DFT results

* EuMgH4 (space group Cmc21): r²SCAN mass density 4.27 g/cm3, E_hull (compound itself excluded from the hull) -4 meV/atom, cohesion energy 2.69 eV per atom
* cadmium germanium phosphide (space group Pna21): r2SCAN+D4 mass density 4.61 g/cm3, E_hull (compound itself excluded from the hull) -18 meV/atom; vs experiment: CdGeP2 (chalcopyrite, I-42d): density 4.48 g/cm³
* ZnAuGaO3 (space group R3m): r²SCAN net magnetic moment μ 0.00 μB/atom
* KMnBr4 (space group P-1): r²SCAN largest atomic magnetic moment 3.82 Bohr magnetons, magnetisation μ_0M 0.25 T, E(lowest non-FM order) − E(FM) 46 meV per magnetic atom
* Tl3Hf2O4F3 (space group I4/mmm): HSE06 calculated smallest direct gap 3.96 eV
* Tl2TeBr6 (space group Fm-3m): G₀W₀@r2SCAN (with r2SCAN's spin-orbit coupling added) calculated smallest direct gap from G0W0 with spin-orbit coupling 3.21 eV, calculated energy difference between the lowest direct and fundamental quasiparticle gaps (G₀W₀ including spin–orbit coupling) 0.31 eV
* Cs3Ag3Bi2 (space group Cmcm): r2SCAN+rVV10 volume 38.5 Å3/atom
* Fe(OH)3·H2O (space group P1): r2SCAN+U+rVV10 ΔH_f -1.21 eV per atom
* Mn2C (space group P-3m1): r²SCAN largest atomic magnetic moment 2.52 Bohr magnetons, magnetisation μ_0M 1.90 T, spin polarization ratio at the Fermi energy (absolute value) 32 %, E(lowest non-FM order) − E(FM) 19 meV per magnetic atom
* SrCu2Si2 (space group I4/mmm): GGA-PBE net magnetic moment μ 0.00 μB/atom
* NaNH2 (space group I-4): r²SCAN volume 12.2 Å3/atom; vs experiment: NaNH2 (Fddd): volume 11.79 Å³/atom (diffraction)
* Li3V5O8 (space group P2): r2SCAN+U ΔH_f -2.40 eV per atom
* K2NaMnBr6 (space group P21/c): r2SCAN+U largest atomic magnetic moment 4.06 Bohr magnetons, magnetisation μ_0M 0.15 T, E(lowest non-FM order) − E(FM) 2 meV per magnetic atom
* SnCl2 (space group Pmn21): r2SCAN+rVV10 ΔH_f -1.18 eV per atom; vs experiment: SnCl2 (phase not stated): formation enthalpy -325.1 kJ/mol, or -1.123 eV/atom (298 K, marked uncertain)
* LaBiO3 (space group Pnma): r²SCAN mass density 8.21 g/cm3, cohesion energy 5.36 eV per atom
* TaB3 (space group C2/m): r²SCAN mass density 10.34 g/cm3, cohesion energy 7.10 eV per atom, total DOS at the Fermi energy 0.232 per eV per atom